| crystal | space group | theory | volume [Å³ per atom] | experiment |
|---|---|---|---|---|
| zinc-blende HgSe | F-43m | WC | 29.0 | volume = 27.98 Å³/atom (diffraction) |
| Y<sub>3</sub>ScO<sub>6</sub> | No. 146 | DFT-PBEsol | 14.6 | - |